Simulation summary

When CuCl (F-43m) is measured, the highest zone-centre phonon is 166 cm⁻¹ (4.2 K, inelastic neutron scattering). We ran PBE+D4 on zincblende copper(I) chloride (remark: without LO-TO splitting) and found that its maximum zone-center phonon frequency (no LO-TO splitting) is 142 cm⁻¹. When PbSnSi$_{6}$ in R3m, #160 is calculated with GGA-PBE (remark: without LO-TO splitting), the maximum zone-center phonon frequency (no LO-TO splitting) is 425 cm⁻¹.